Calculated properties

crystal	space group	case	theory	remark	result	observed
C4H4N8	P21/c	at 0.5 GPa	HSE06+D3	-	atomic volume 10.1 Å3/atom	C4H4N8 (P21/c) at ambient pressure: volume = 10.39 Å³/atom (93 K, diffraction)
FeNi12Sn3	P4/mmm	-	DFT-PBEsol	-	near-Fermi-level density of states (DOS, window half-width ≈ 0.4 eV) 0.806 states/eV per atom; degree of spin polarisation around EF -15.99 %; max. atomic spin moment ms 2.883 μB	-
RhPt5Ni4	P4/mmm	-	hybrid DFT (HSE06)	-	formation enthalpy -0.31 eV/atom	-
Sn2PtS3Se3	P3m1	at 1.5 GPa	HSE06+D3	-	calculated Eg 0.83 eV	-
CdNaPS4	I-4	-	TPSS	-	me* 0.46 mₑ	-
Ge3Ir2Pt5Si5	R3m	-	PET-OMat-S (machine-learned potential)	-	atomic volume 17.5 Å3/atom	-
Ag2AlCu	P4/mmm	-	hybrid DFT (HSE06)	doubtful: it relaxed to a cell whose proportions differ from the given one's by over 8%	calculated Eg 0.00 eV	-
CoFeGe3Mn3	P6322	-	MACE-MPA-0 (machine-learned potential)	-	atomic volume 13.0 Å3/atom	-
VRh8	I4/mmm	at 9 GPa	DFT (r2SCAN)	-	ΔV/V -2.976 %	-
Co3Fe2Pt	P3m1	-	DFT-PBEsol	-	net spin moment 1.76 μB/atom	-
LaNbP2	R-3m	on the lattice of LaHfP2	hybrid DFT (HSE06)	-	near-Fermi-level density of states (DOS, window half-width ≈ 0.2 eV) 0.306 states/eV per atom; mean carrier speed at the Fermi energy 4.842 10⁵ m/s	-
Mn3MoS4	P-43m	-	DFT-PBEsol	doubtful	atomic volume 18.8 Å3/atom	-
Mo3V4	I4/mmm	-	DFT (r2SCAN)	-	near-Fermi-level density of states (DOS, window half-width ≈ 0.2 eV) 0.985 states/eV per atom	-
Ni2In-type F2Sr	P63/mmc	at 3 GPa	hybrid DFT (HSE06)	-	optical absorption threshold at 10 per micron 9.788 eV; reflectance at 589 nm 4.146 %; refractive index n (λ = 589 nm) 1.511; extinction coefficient k at 589 nm 0.000; refractive index n (λ = 193 nm) 1.591; extinction coefficient k at 193 nm 0.000	F2Sr (Fm-3m) at ambient pressure: refractive index = 1.44
Al3Zn3Zr2	Pmmm	-0.75% biaxial strain in the (100) plane	PET-MAD-S 1.6 (machine-learned potential)	-	strain energy 1.048 meV per atom; ⟨σ∥⟩ (tension positive) -1.358 GPa	-
Al2As2In3P3	R3m	-	N12	-	harmonic average of the effective mass of holes over crystal directions 0.191 mₑ	-
Au2Ga2Sr	P4/nmm	at 2 GPa	DFT (r2SCAN)	-	atomic volume 20.9 Å3/atom	-
Ba2IrPtSb2	P-6m2	-	hybrid DFT (HSE06)	-	elastic stiffness constant C33 80.16 GPa; elastic stiffness constant C44 21.62 GPa; VRH Poisson's ratio 0.334; longitudinal sound speed in the polycrystalline material 3.436 km s⁻¹; aggregate shear-wave velocity VS 1.715 km s⁻¹; Debye temperature ΘD from the average sound velocity 185.6 K	-
ScPd2Sb	P63/mmc	-	DFT-PBEsol	-	atomic volume 18.2 Å3/atom	-
FeCo3	P63/mmc	-	AM05	-	net spin moment 1.84 μB/atom	-
Cs2LiNF6	Fm-3m	-	DFT (r2SCAN)	without LO-TO splitting	highest Γ-point phonon frequency 452 cm⁻¹	-
Sr2CaRuO6	I4/m	-2.4% biaxial strain in the (001) plane, other dimensions held	HSE12s	-	max. atomic spin moment ms 1.223 μB; strain energy 14.74 meV per atom; ⟨σ∥⟩ (tension positive) -7.857 GPa	-
CdMoO6Te	P-421m	+2% uniaxial strain along [110]	PBE0	-	calculated Eg 5.02 eV	unstrained CdMoO6Te (tetragonal, P-421m): band gap = 3.59 eV
HgSSeZn	P3m1	-	M11	-	calculated Eg (direct) 5.574 eV	-